Simulation summary

* anti-Ruddlesden-Popper Ca4Sb2O (I4/mmm), -2% biaxial strain in the (001) plane: r2SCAN (remark: without LO-TO splitting) ω_max(Γ) 396 cm⁻¹
* Ti3NbSi4 (titanium niobium silicide) (Pmmm, orthorhombic): PET-MAD-S 1.6 (machine-learned potential) (remark: without LO-TO splitting) ω_max(Γ) 403 cm⁻¹
* ScVH2 (scandium vanadium hydride) (Pmmm, orthorhombic): PET-OMat-S (machine-learned potential) (remark: without LO-TO splitting) ω_max(Γ) 1435 cm⁻¹
* CdHgTe2 (cadmium mercury telluride) (P3m1, trigonal), (0001) plane strained biaxially by +1%: PBEsol (remark: without LO-TO splitting) ω_max(Γ) 141 cm⁻¹
* indium nitride (InN): PBEsol+D3(BJ) (remark: without LO-TO splitting) ω_max(Γ) 580 cm⁻¹; vs measured: InN (F-43m): highest zone-centre phonon = 457 cm⁻¹ (film, Raman scattering)
* InGaN2 (indium gallium nitride) (P3m1, trigonal), +3.6% shear deformation between [0001] and [1-100]: LDA (remark: without LO-TO splitting) ω_max(Γ) 668 cm⁻¹
* Ga2AlSbAs2 (P3m1): PET-OMAD-S (machine-learned potential) (remark: without LO-TO splitting) ω_max(Γ) 354 cm⁻¹
* LaGe3 (Pm-3m): MACE-MPA-0 (machine-learned potential) (remark: without LO-TO splitting) ω_max(Γ) 171 cm⁻¹
* Co-Ni-Cu compound CoNiCu (I4mm, tetragonal): PBEsol (remark: without LO-TO splitting) ω_max(Γ) 279 cm⁻¹
* NbSi5C6 (P3m1, trigonal): PET-OMat-S (machine-learned potential) (remark: without LO-TO splitting) ω_max(Γ) 865 cm⁻¹
* FeSi-type osmium monosilicide (P213, cubic), (111) plane strained biaxially by +2%: MACE-MPA-0 (machine-learned potential) (remark: without LO-TO splitting) ω_max(Γ) 486 cm⁻¹
* Ge5Si9 (Cm, monoclinic): Tersoff (force field) (remark: without LO-TO splitting) ω_max(Γ) 523 cm⁻¹
* GaAlAs2 (gallium aluminum arsenide) (P3m1, trigonal), (0001) plane strained biaxially by +1%: AM05 (remark: without LO-TO splitting) ω_max(Γ) 349 cm⁻¹
* Al3GaO6 (aluminum gallium oxide) (Cm, monoclinic), (010) plane strained biaxially by +3%: r2SCAN (remark: without LO-TO splitting) ω_max(Γ) 766 cm⁻¹
* La2BiAlO6 (lanthanum bismuth aluminum oxide) (P4/mmm, tetragonal): PET-OMat-S (machine-learned potential) (remark: without LO-TO splitting) ω_max(Γ) 774 cm⁻¹
* SnGe5N8 (Pm, monoclinic): PET-OMAD-S (machine-learned potential) (remark: without LO-TO splitting) ω_max(Γ) 901 cm⁻¹